Simulation summary

Q: What does HSE06@PBE give for B1 F2 O3 Rb1 Zn2 [R32, rhombohedral]?
A: The calculated minimum direct band gap is 6.018 eV.

Task: estimate the HSE03 result for wurtzite MgSe.
Answer: calculated minimum direct band gap 3.445 eV
In experiments on MgSe (zinc blende, F-43m), the band gap is 4.05 eV (300 K).

Q: What does HSE06@PBE give for Al1 Ga1 O3 [R32, rhombohedral] ((10-10) plane strained biaxially by -1.2%)?
A: The calculated minimum direct band gap is 5.708 eV.
Measurements on Al1 Ga1 O3 (alloy, R-3c) find a band gap of 6.45 eV (film, XPS energy-loss onset).

Task: estimate the PBE0@PBE result for Mo2 S1 Se7 W2 [P3m1, trigonal] ((0001) plane strained biaxially by -2.4%).
Answer: calculated minimum direct band gap 2.479 eV

Task: estimate the MS2 result for KNbO3 [P4mm] (+2.25% biaxial strain in the (001) plane, other dimensions held).
Answer: calculated minimum direct band gap 2.558 eV

Q: What does HSE06@PBE give for GeSiO4 [C2] (+2.4% uniaxial strain along [100], other dimensions held)?
A: The calculated minimum direct band gap is 5.561 eV.

Q: What does HSE06@PBE give for Ge1 Si1 [Pm, monoclinic] ((001) plane strained biaxially by -1%)?
A: The calculated minimum direct band gap is 0.927 eV.

Task: estimate the GGA-PBE result for ScAsO4 [I-4].
Answer: calculated minimum direct band gap 4.786 eV